NaRbS (space group P4/nmm, #129)
functional: PET-MAD-S 1.6 (machine-learned potential)
cell volume per atom: 27.6 Å³ per atom
measured: volume 27.78 Å³/atom (diffraction)

WLuCa2O6 (space group C2/m, #12)
functional: r2SCAN meta-GGA
cell volume per atom: 12.8 Å³ per atom